Computed values

HSE06 predicts that In2Sn2O5 in P-3m1 has a theoretical band gap of 0.63 eV.
r2SCAN+D4+SOC predicts that laitakarite (Bi₄Se₃) has a volume of 30.9 Å³ per atom. In the lab, Bi4Se3 (R-3m) shows a volume of 30.08 Å³/atom (diffraction).
MACE-MPA-0 (machine-learned potential) predicts that CuHgAlTe3 in Cm (remark: without LO-TO splitting) has a top optical phonon of 291 cm⁻¹.
r2SCAN gives Ti3V2 in R-3m a density of 5.223 g/cm³, a mean distance to the nearest neighbour of 2.527 Å, a lattice constant a of 4.529 Å, a lattice constant c of 13.18 Å and a mean distance from the V site to its 8 nearest neighbours of 2.679 Å.